Within PBE+U, cobalt aluminate spinel is found to have a maximum atom-resolved spin moment of 2.700 μB. In the lab, CoAl2O4 (Fd-3m) shows an ordered moment of 1.9 μB (spinel, for Co, 3 K, neutron powder diffraction).